HSE06 hybrid DFT gives Tl3GaF6 (Fm-3m) a calculated band gap of 4.24 eV.
GW (G0W0@r²SCAN) gives KAlTe2 (I-42d) a calculated band gap of 3.59 eV.
HSE06+D3 predicts that BiInTeSe$_2$ (P6$_3$mc, No. 186) has a calculated band gap of 0.66 eV.
HSE06 hybrid DFT predicts that NaReP$_2$ (P6$_3$/mmc, No. 194) has a calculated band gap of 1.48 eV.
HSE06 hybrid DFT gives Hg3GeF6 (C2/m) a calculated band gap of 2.65 eV.
HSE06 hybrid DFT gives RbGeI3 (R3c) a calculated band gap of 1.82 eV.
HSE06 hybrid DFT predicts that BaAg$_2$O$_2$ (P$\bar{3}$m1, No. 164) has a calculated band gap of 0.52 eV.
r²SCAN+rVV10 gives magnesium wolframate (C2/m, No. 12) a calculated band gap of 4.75 eV. Experiment gives MgWO4 (wolframite, monoclinic, P2/c) a band gap of 4.06 eV.
HSE06 hybrid DFT gives Tl$_4$TiS$_4$ (P2$_1$/c, No. 14) a calculated band gap of 2.96 eV.
HSE06 hybrid DFT predicts that Rb$_2$AgBiBr$_6$ (Fm$\bar{3}$m, No. 225) has a calculated band gap of 2.05 eV.
HSE06 hybrid DFT predicts that RaZrO$_3$ (Pm$\bar{3}$m, No. 221) has a calculated band gap of 4.71 eV.
r²SCAN+rVV10 predicts that KMgSiP$_2$ (C2/m, No. 12) has a calculated band gap of 0.98 eV.
HSE06 hybrid DFT gives Ca$_2$MgTeO$_6$ (R$\bar{3}$, No. 148) a calculated band gap of 5.14 eV.
HSE06 hybrid DFT gives Mg2RuH6 (C2/m) a calculated band gap of 4.57 eV.
HSE06 hybrid DFT gives CsTlCO$_3$ (P3m1, No. 156) a calculated band gap of 2.69 eV.
HSE06 hybrid DFT predicts that Cs$_3$TlCl$_4$ (R3m, No. 160) has a calculated band gap of 4.77 eV.
r2SCAN meta-GGA predicts that Li$_3$IrSi (R3m, No. 160) has a calculated band gap of 0.00 eV.
HSE06 hybrid DFT gives germanium oxide (I$\bar{4}$m2, No. 119) a calculated band gap of 5.75 eV. Experiment gives GeO2 (amorphous) an optical gap of 5.6 eV (absorption edge, fused glass).
r2SCAN meta-GGA gives Sr2Re3O12I (P-1) (no spin) a calculated band gap of 2.63 eV.
HSE06 hybrid DFT gives Li$_2$AlTeI$_3$ (Cm, No. 8) a calculated band gap of 3.34 eV.
r2SCAN meta-GGA predicts that ScRh$_2$Sn (Fm$\bar{3}$m, No. 225) has a calculated band gap of 0.00 eV.
HSE06 hybrid DFT gives Sr$_2$CdSb$_2$ (Cmc2$_1$, No. 36) a calculated band gap of 1.25 eV.
r2SCAN meta-GGA gives LiN3 (P6/mmm) a calculated band gap of 0.00 eV.
r²SCAN+rVV10 predicts that CsIF (I4/mmm, No. 139) has a calculated band gap of 2.05 eV.
PBE0 predicts that lithium metagermanate (Cmc2$_1$, No. 36) has a calculated band gap of 6.45 eV. Measurements on it find an optical gap of 6.0 eV.
HSE06 hybrid DFT predicts that Ca7F12 (P-1) has a calculated band gap of 0.82 eV.
HSE06 hybrid DFT gives HgGaF4 (P-1) a calculated band gap of 4.32 eV.
HSE06 hybrid DFT gives ZnWO4 (P2/c) a calculated band gap of 4.41 eV.
HSE06 hybrid DFT predicts that LiCuF4 (I4/mcm) has a calculated band gap of 3.71 eV.
r2SCAN meta-GGA gives Zr$_5$Sn$_3$Si (P6$_3$/mcm, No. 193) a calculated band gap of 0.00 eV.
DD-RSH-CAM with spin-orbit coupling predicts that sodium iodide (P6$_3$/mmc, No. 194) has a calculated band gap of 5.80 eV. As measured, NaI (Fm-3m) has a band gap of 5.9 eV (300 K, Tl-activated scintillator).
HSE06 hybrid DFT predicts that TaNS (Pmmn, No. 59) has a calculated band gap of 1.63 eV.